Q: What does DFT-r2SCAN give for Na3SbSe3S (R3m)?
A: The mean electronic relative permittivity is 4.966 and the long-wavelength refractive index (mean over directions) is 2.229.

Q: What does DFT-r2SCAN give for the (11-20) surface of InScO3 (P3m1) (6.7 Å film)?
A: The electron affinity is 3.0 eV.

Task: estimate the rev-vdW-DF2 result for PtPdSe3S (P21).
Answer: lattice constant a 5.814 Å, lattice constant b 5.678 Å and lattice constant c 7.906 Å

Task: estimate the DFT-PBEsol result for rock-salt tantalum monocarbide.
Answer: volume 11 Å³ per atom
Measurements on it find a volume of 11.04 Å³/atom (diffraction).

Task: estimate the r²SCAN+rVV10 result for MnCl3 (manganese trichloride) (P3212) (remark: not the ground state).
Answer: largest spin moment on one atom 3.615 μB

Q: What does vdW-DF2 give for TiV3O8 (P2/m) (remark: doubtful: it includes the strain energy of another functional's geometry)?
A: The formation energy is -2.8 eV per atom.

Q: What does LAK give for a sheet of Hf2SnS3Se3 (remark: doubtful: it includes the strain energy of another functional's geometry)?
A: The energy of mixing from SnSSe and HfSSe as such sheets is 51.32 meV/atom.

Task: estimate the WC result for the (110) rock-salt lutetium monosulfide surface (Fm-3m) (5.6 Å film).
Answer: work function 2.7 eV

Q: What does DFT-PBE give for Al2InGaP4 (P-42m)?
A: The mean electron effective mass is 0.20 electron masses.

Q: What does DFT-PBEsol give for BaH2 (barium dihydride) (Pnma)?
A: The computed band gap is 2.5 eV.

Task: estimate the PBE+D3(BJ) result for the V_Zr^{0} defect (site 2 of 3) in ordered ZrS1.5Se0.5 (P-3m1) (36-atom cell, from the pure elements).
Answer: formation energy 7.1 eV

Q: What does PET-MAD-S 1.6 (machine-learned potential) give for AgGaSSe (Cc)?
A: The formation energy is -0.6 eV per atom.